First-principles data

| Compound | Symmetry | Case | Theory | Remark | Result | measured |
|---|---|---|---|---|---|---|
| CNTiV | P4/mmm, #123 | [001] axis strained uniaxially by -1% | GFN1-xTB (tight binding) | - | volume 9 Å³/atom | - |
| Fe4NiO8Zn | R3m, #160 | - | GGA-PBEsol | doubtful: a reported test of magnetic order or of stability may not show what is said of it | net magnetic moment 0.4 μB/atom | Zn0.5Ni0.5Fe2O4 (alloy, spinel, Fd-3m): saturation moment per atom = 0.714 μB (low temperature) |
| rhombohedral bismuth | R-3m, #166 | under 4.5 GPa | GGA-PBE | - | computed band gap 0.0 eV | Bi (R-3m) at ambient pressure: smallest direct gap = 0.01 eV (0 K, L-point gap of a semimetal, indirect band overlap) |
| HfNbSi2 | Immm, #71 | - | PET-OMat-S (machine-learned potential) | - | lowest optical phonon at the zone centre (negative if imaginary) 25.45 cm⁻¹ | - |
| body-centered cubic ruthenium metal | - | - | LDA (VWN) | - | density of states within about 0.2 eV of the Fermi level 1.897 states/eV per atom; mean Fermi velocity 3.790 10⁵ m/s | - |
| La4Mn3RuSi4 | Pmm2, #25 | - | MACE-MPA-0 (machine-learned potential) | - | bulk modulus 50 GPa | - |
| In2NAs | P3m1 | - | GGA-PBEsol | - | density 6.218 g/cm³; mean distance to the nearest neighbour 2.290 Å; lattice constant a 3.864 Å; lattice constant c 6.578 Å; mean distance from the In site to its first shell of neighbours 2.262 Å | - |
| gallium(II) selenide | - | atomically thin sheet, uniaxially strained by +0.8% along a shortest lattice vector | GGA-PBEsol | - | ionization energy 5.9 eV | - |
| alpha-GeTe | R3m | -2.4% biaxial strain in the (10-10) plane | PET-OMAD-S (machine-learned potential) | - | volume 26 Å³/atom | unstrained GeTe (Fm-3m): volume = 27.16 Å³/atom (diffraction) |
| Ag2Ru | Fm-3m, #225 | - | GGA-PBE | - | net magnetic moment 0.6 μB/atom | - |
| ordered Sc0.6Al0.4N | C2/m, #12 | [100] axis strained uniaxially by +0.75% | PET-OMAD-S (machine-learned potential) | - | volume 10 Å³/atom | - |
| AlInN7Sc5 | Cm, #8 | - | r²SCAN | - | mean electron effective mass 0.43 m_e | - |